Computed values

nickel cyanamide [P63/mmc, No. 194], on the lattice of PbCN2 by hybrid DFT (HSE06) → magnetic moment per atom 0.50 μ_B/atom
NdNi4Sn intermetallic [Cmmm, No. 65] by MS-PBEl → density of electronic states g(E) within roughly 0.2 eV on either side of the Fermi level 0.757 states/eV per atom, near-EF spin polarization 7.16 %, largest local spin magnetic moment μ_spin 2.763 Bohr magnetons
MgZn7O8 (magnesium zinc oxide) [Cm, No. 8], -0.8% biaxial strain in the (100) plane by DFT (r2SCAN) → hole eff. mass (directional harmonic avg.) 0.720 m₀, E_strain 0.863 meV atom⁻¹, mean in-plane stress σ∥ (positive = tensile) -1.414 GPa
In2GaAlP4 (indium gallium aluminum phosphide) [R3m, No. 160], +0.8% biaxial strain in the (0001) plane by PBE0 → calculated bandgap 2.32 eV [experiment: unstrained Al0.25Ga0.25In0.5P (alloy, F-43m): band gap 2.25 eV (disordered alloy, at direct-indirect crossover composition)]
MgZnSe2 (magnesium zinc selenide) [P1, No. 1] by hybrid DFT (HSE06) → E − E(Pmc21 ordering) 1.664 meV atom⁻¹
In5GaP3Sb3 [P3m1] by MACE-MPA-0 (machine-learned potential) → elastic tensor component C44 15.86 GPa, Poisson's ratio (Voigt–Reuss–Hill average) 0.330, empirically estimated Vickers hardness 2.831 GPa, polycrystalline longitudinal elastic wave velocity vl 3.822 km/s, speed of sound (shear waves, polycrystal) 1.927 km/s, Debye temperature from elastic constants 206.6 K
CdMg3Te4 (cadmium magnesium telluride) [Pmm2, No. 25] by hybrid DFT (HSE06) → formation energy per atom -0.92 eV/atom
RbAsH4 [C2, No. 5] by DD-r2SCANH → calculated bandgap 3.76 eV
Ag2MnGeSe4 [I-42m, No. 121] by DFT (PBEsol) → average volume per atom 24.5 Å^3/atom
CoNi7 intermetallic [Fm-3m, No. 225], -1% biaxial strain in the (001) plane by DFT (LDA) → density of electronic states g(E) within roughly 0.2 eV on either side of the Fermi level 1.517 states/eV per atom, near-EF spin polarization -79.42 %, largest local spin magnetic moment μ_spin 1.595 Bohr magnetons, E_strain 2.138 meV atom⁻¹, mean in-plane stress σ∥ (positive = tensile) -3.538 GPa
HfNb11 intermetallic [Immm, No. 71] by MACE-MPA-0 (machine-learned potential) → formation energy per atom 0.01 eV/atom
BiSbOS2 [Cmc21, No. 36] by DFT (PBEsol) → average volume per atom 21.0 Å^3/atom
BaLaFeTaO6 [I-4, No. 82] by vdW-DF2 (remark: doubtful: it includes the strain energy of another functional's geometry) → formation energy per atom -3.07 eV/atom
Fr2AsOF5 [I4mm, No. 107] by r2SCAN+D4 → average volume per atom 21.4 Å^3/atom
Ti8Pb intermetallic [I4/mmm, No. 139] by SOGGA (remark: doubtful: the average over energy may be far from the value at the Fermi level itself, and can even change the other way) → density of electronic states g(E) within roughly 0.2 eV on either side of the Fermi level 1.296 states/eV per atom
C12H16CdN2S8 [C2/m, No. 12] by HSE06+D3(BJ) (remark: doubtful: it includes the strain energy of another functional's geometry) → formation energy per atom -0.03 eV/atom
Sn3SSeTe [C2, No. 5], C2 order with 71% unlike pairs by hybrid DFT (HSE06) → calculated bandgap 0.19 eV
Cu7Ni [Fm-3m] by EAM (force field) → Poisson's ratio (Voigt–Reuss–Hill average) 0.324, polycrystalline longitudinal elastic wave velocity vl 4.841 km/s, speed of sound (shear waves, polycrystal) 2.469 km/s, Debye temperature from elastic constants 362.6 K
TaNb2WC4 (tantalum niobium tungsten carbide) [R-3m, No. 166], R-3m order with 20% unlike pairs by r2SCAN+D3(BJ) → formation energy per atom -0.49 eV/atom
Li4SiGeS6 [Cm, No. 8], +3% biaxial strain in the (001) plane by DFT (PBEsol) → calculated bandgap 1.32 eV
C4H5F3O3 [P-1], at 3 GPa by HSE06+D3 → unit cell dimension a 5.703 Å, unit cell dimension b 5.690 Å, unit cell dimension c 8.959 Å, mass per unit volume 2.080 g cm⁻³, mean NN distance 1.168 Å, minimum first-shell coordination distance d_min of C 1.083 Å [experiment: C4H5F3O3 (P-1): a = 5.863, b = 5.987, c = 9.609 Å (single crystal, 100 K, single-crystal X-ray diffraction, on the paper's own axes)]
RuCo2NiAl2 [P3m1] by DFT (PBEsol) → bulk modulus B 208 GPa
Li4CdN2 (lithium cadmium nitride) [C2/m, No. 12], -1.2% biaxial strain in the (0001) plane by MACE-MPA-0 (machine-learned potential) → average volume per atom 11.1 Å^3/atom
wurtzite zinc polonide, +1% biaxial strain in the (0001) plane by DFT (r2SCAN) → strain perpendicular to the (0001) plane -0.530 %